First-principles data

GeAs2Te4 (R-3m) (+1% uniaxial strain along [11-20]) was studied in rev-vdW-DF2, where its lattice constant a equals 4.130 Å, its lattice constant c equals 39.41 Å, its crystal density equals 6.235 g/cm3, its mean nearest-neighbor separation equals 2.902 Å, its d_min(As–first shell) equals 2.856 Å and its maximum first-shell bond length around arsenic equals 3.022 Å. When unstrained GeAs2Te4 (trigonal, R-3m) is measured, a = 4.083, c = 40.38 Å and the density is 6.26 g/cm³ (X-ray density).
NbSn2 (Fddd) was studied in DFT (r2SCAN), where its lattice constant a equals 5.689 Å, its cell parameter along the b axis equals 9.889 Å, its lattice constant c equals 19.21 Å, its crystal density equals 8.122 g/cm3, its mean nearest-neighbor separation equals 2.893 Å and its d_min(Sn–first shell) equals 2.871 Å. Experimentally, it has a = 5.626, b = 9.874, c = 19.116 Å (diffraction, on the paper's own axes) and a density of 8.08 g/cm³.
Within hybrid DFT (HSE06), defect chalcopyrite MnGa2Se4 is found to have a lattice constant a of 5.744 Å, a lattice constant c of 10.85 Å, a crystal density of 4.732 g/cm3, a mean nearest-neighbor separation of 2.443 Å, a d_min(Ga–first shell) of 2.422 Å and a maximum first-shell bond length around gallium of 2.423 Å. When it is measured, a = 5.676, c = 10.76 Å (diffraction).
Co6PtNi (C2/m) (uniaxially strained by +1.2% along [100]) was studied in DFT-PBEsol, where its lattice constant a equals 7.986 Å, its cell parameter along the b axis equals 3.523 Å, its lattice constant c equals 7.090 Å, its crystal density equals 11.32 g/cm3, its mean nearest-neighbor separation equals 2.433 Å and its d_min(Ni–first shell) equals 2.438 Å.
Within hybrid DFT (HSE06), Zn3STe2 (C222) (P2-ordered) is found to have a lattice constant a of 4.102 Å, a cell parameter along the b axis of 7.266 Å, a lattice constant c of 9.366 Å, a crystal density of 5.755 g/cm3 and a mean nearest-neighbor separation of 2.556 Å.
Within DFT (r2SCAN), In5AsSb4 (R-3m) (at a pressure of 4 GPa) is found to have a lattice constant a of 4.137 Å, a lattice constant c of 51.77 Å, a crystal density of 7.373 g/cm3, a mean nearest-neighbor separation of 2.921 Å, a d_min(Sb–first shell) of 2.951 Å and a maximum first-shell bond length around antimony of 3.007 Å.
Within r2SCAN+D3(BJ), GeH3BCl5PSn (P21/m) (at 1 GPa) is found to have a lattice constant a of 8.139 Å, a cell parameter along the b axis of 6.818 Å, a lattice constant c of 10.30 Å, a crystal density of 2.442 g/cm3, a mean nearest-neighbor separation of 1.865 Å and a ⟨d⟩ from the Sn site to its 4 NNs of 2.336 Å.
Ti2P2O9 (P21/c) was studied in hybrid DFT (HSE06), where its lattice constant a equals 5.171 Å, its cell parameter along the b axis equals 11.14 Å, its lattice constant c equals 14.51 Å, its crystal density equals 2.484 g/cm3, its mean nearest-neighbor separation equals 1.582 Å and its lattice parameter β (conventional cell) equals 105.3 °.